{"formula": "InBiS3", "sg": "P21/m", "experiment": "InBiS3 (Pnma): band gap 1.3 eV (film, 500 nm, optical absorption)", "xc": "HSE06@PBE", "calculated direct band gap [eV]": 2.241}
{"formula": "InGaS2", "sg": "P3m1", "case": "sheet, 3 layers", "xc": "PBE+D2", "calculated direct band gap [eV]": 1.340}
{"formula": "As2S3", "sg": "P-1", "experiment": "As2S3 (phase not stated): smallest direct gap 2.9 eV (single crystal, 10 K, strong direct-transition edge, optical absorption)", "xc": "PBEsol+D3(BJ)", "calculated direct band gap [eV]": 1.692}
{"formula": "Si3C5", "sg": "Cm", "xc": "GLLB-SC", "calculated direct band gap [eV]": 0.723}
{"formula": "ZnSiN2", "sg": "P3m1", "case": "(11-20) surface, 4.6 Å film", "xc": "GGA-PBE", "calculated direct band gap [eV]": 1.117}
{"formula": "GeSi5(11-20)", "sg": "P3m1", "case": "7.8 Å thick hydrogen-passivated film", "xc": "HSE06@PBE", "calculated direct band gap [eV]": 1.852}
{"formula": "Y2OTe2", "sg": "P-6m2", "case": "(11-20) surface, 4.0 Å film", "xc": "HSE06@PBE", "calculated direct band gap [eV]": 1.800}
{"formula": "ordered Mg0.5Cd0.5S0.5Te0.5(11-20)", "sg": "P3m1", "case": "slab thickness = 6.5 Å", "xc": "HSE06@PBE", "calculated direct band gap [eV]": 2.881}
{"formula": "GeBi2Te4", "sg": "R-3m", "case": "ultrathin sheet, 1 monolayer", "experiment": "bulk GeBi2Te4 (R-3m): optical gap 0.23 eV (298 K)", "xc": "HSE", "calculated direct band gap [eV]": 1.482}
{"formula": "ZrSSe", "sg": "P3m1", "case": "ultrathin sheet, 1 monolayer", "xc": "HSE06@PBE", "calculated direct band gap [eV]": 2.320}
{"formula": "AlB2N2P", "sg": "Imm2", "case": "(100) surface, 6.7 Å film", "xc": "GGA-PBEsol", "remark": "doubtful: the gap is so narrow that the bands may be crossed or inverted", "calculated direct band gap [eV]": 0.064}
{"formula": "thorium oxide selenide (ThOSe)", "sg": "P4/nmm", "case": "(100) face, slab thickness = 4.0 Å", "experiment": "bulk ThOSe (P4/nmm): band gap 1.65 eV (single crystal, single-crystal optical absorption)", "xc": "LDA", "calculated direct band gap [eV]": 2.808}
{"formula": "MgZnO2", "sg": "P4/mmm", "experiment": "MgZnO2 (alloy, P63mc): band gap 4.5 eV (film)", "xc": "PBEsol+U", "calculated direct band gap [eV]": 2.673}
{"formula": "marcasite ferrous disulfide(010)", "case": "slab thickness = 5.4 Å", "xc": "HSE", "remark": "doubtful", "calculated direct band gap [eV]": 1.754}
{"formula": "ScGaO3(100)", "sg": "C2/m", "case": "slab thickness = 12.7 Å", "xc": "LDA", "calculated direct band gap [eV]": 3.304}
{"formula": "rhombohedral dibismuth tritelluride", "case": "ultrathin sheet, 1 monolayer", "experiment": "bulk Bi2Te3 (R-3m): smallest direct gap 0.18 eV", "xc": "r2SCAN+D4", "calculated direct band gap [eV]": 1.490}
{"formula": "schiavinatoite (BNbO4)", "xc": "HSE06@PBE", "calculated direct band gap [eV]": 4.755}
{"formula": "Ga2PAs", "sg": "C2/m", "case": "(001) surface, 6.7 Å film", "experiment": "GaP0.5As0.5 (alloy, F-43m): smallest direct gap 2.04 eV (polycrystal, 1e+17 carriers per cm³, 300 K, electroreflectance)", "xc": "HSE06@PBE", "calculated direct band gap [eV]": 1.242}
{"formula": "BiSbSTe2", "sg": "R3m", "case": "ultrathin sheet, N = 2 layers", "xc": "PBE+D3", "calculated direct band gap [eV]": 0.405}
{"formula": "α-PbO2-type SnO2", "sg": "Pbcn", "case": "(010) surface, 11.7 Å film", "experiment": "SnO2 (Pbcn): band gap 3.74 eV (film, optical transmission)", "xc": "HSE", "calculated direct band gap [eV]": 2.534}
{"formula": "Li2LuBiS4", "sg": "C2/m", "case": "(010) surface, 9.6 Å film", "xc": "HSE06@PBE", "calculated direct band gap [eV]": 2.132}
{"formula": "InSb3Te6", "sg": "Cm", "case": "ultrathin sheet, 1 monolayer", "xc": "PBE+D3(BJ)", "calculated direct band gap [eV]": 0.728}
{"formula": "wurtzite BP", "sg": "P63mc", "experiment": "BP (F-43m): smallest direct gap 4.25 eV (film, photo- and electroreflectance)", "xc": "HSE06@PBE", "calculated direct band gap [eV]": 3.592}
{"formula": "1T-HfSe2", "sg": "P-3m1", "case": "sheet, 3 layers", "experiment": "bulk HfSe2 (1T, P-3m1): smallest direct gap 2.02 eV (reflectivity)", "xc": "PBE0@PBE", "calculated direct band gap [eV]": 3.032}